{"compound": "scheelite SrWO4", "space_group": "I41/a", "method": "LAK", "remark": "without LO-TO splitting", "highest phonon wavenumber at q = 0 (without LO–TO splitting) [cm⁻¹]": 935, "observed": "highest zone-centre phonon = 921 cm⁻¹ (room-temperature Raman scattering)"}
{"compound": "BaMnO3", "space_group": "P63mc", "method": "optB86b-vdW", "remark": "without LO-TO splitting", "highest phonon wavenumber at q = 0 (without LO–TO splitting) [cm⁻¹]": 654, "observed": "highest zone-centre phonon = 660 cm⁻¹ (single crystal, 295 K, Raman)"}
{"compound": "cubic KO₃Ta", "method": "B3LYP", "remark": "without LO-TO splitting", "highest phonon wavenumber at q = 0 (without LO–TO splitting) [cm⁻¹]": 517, "observed": "highest zone-centre phonon = 838 cm⁻¹ (cubic perovskite, 232 K, infrared reflectance)"}
{"compound": "zinc-blende InSb", "method": "BEEF-vdW", "remark": "without LO-TO splitting", "highest phonon wavenumber at q = 0 (without LO–TO splitting) [cm⁻¹]": 161, "observed": "highest zone-centre phonon = 180 cm⁻¹ (zinc blende, Raman spectroscopy)"}
{"compound": "vacancy-ordered double perovskite Cs₂I₆Sn", "method": "PET-OMAD, harmonic, on a structure that the potential relaxed and DFT didn't", "remark": "without LO-TO splitting", "highest phonon wavenumber at q = 0 (without LO–TO splitting) [cm⁻¹]": 160}
{"compound": "rutile F₂Zn", "space_group": "#136", "method": "r2SCAN+D4", "remark": "without LO-TO splitting", "highest phonon wavenumber at q = 0 (without LO–TO splitting) [cm⁻¹]": 526, "observed": "highest zone-centre phonon = 522 cm⁻¹ (rutile, single crystal, B2g, Raman)"}
{"compound": "perovskite FeO₃Y", "method": "PBE0", "remark": "without LO-TO splitting", "highest phonon wavenumber at q = 0 (without LO–TO splitting) [cm⁻¹]": 668}
{"compound": "rock-salt RbCl", "space_group": "Fm-3m", "method": "rev-vdW-DF2", "remark": "without LO-TO splitting", "highest phonon wavenumber at q = 0 (without LO–TO splitting) [cm⁻¹]": 121, "observed": "RbCl (Fm-3m): highest zone-centre phonon = 118 cm⁻¹ (film, far-infrared transmission)"}